First-principles data

crystal & symmetry & system & theory & result & experiment \\
\hline
hexagonal CaAuAs & P6̄m2 & uniaxial [11̄00] strain of -1.2% & HSE06 hybrid DFT & calculated band gap 0.00 eV & - \\
Zr3PdNiCuAl3 & P-6 & +1.5% biaxial strain in the (11-20) plane & r2SCAN+rVV10 & volume 16.8 Å³/atom & - \\
tetragonal AgPd₂Zn & P4/mmm & P4/mmm symmetry prior to optimization & r2SCAN+SOC & volume 15.0 Å³/atom & - \\
Sc2O3 & R3m & - & rigid-ion Morse (force field) & energy relative to the C2/m structure 64.39 meV/atom & - \\
Ta3V3N10 & Amm2 & +1% biaxial strain in the (001) plane & GGA-PBEsol & calculated band gap 0.47 eV & - \\
CoAl5 & P-62m & - & GGA-PBEsol & density of states within about 0.2 eV of the Fermi level 0.678 states/eV per atom & - \\
monoclinic C₃H₆N₆O₅ & P2₁/c & external pressure of 6 GPa & HSE06+D3(BJ) & volume 8.0 Å³/atom & C3H6N6O5 (P21/c) at ambient pressure: volume = 9.64 Å³/atom (173 K, diffraction) \\
rhombohedral ordered In₀.₂Al₀.₈As₀.₈Sb₀.₂ & R3m & biaxially strained by +1% in the (0001) plane, cell otherwise fixed & HSE06 hybrid DFT & calculated smallest direct gap 1.241 eV; hole mass (harmonic mean over directions) 0.257 m_e; energy relative to the unstrained cell 2.480 meV/atom; mean in-plane stress, positive in tension 1.580 GPa & - \\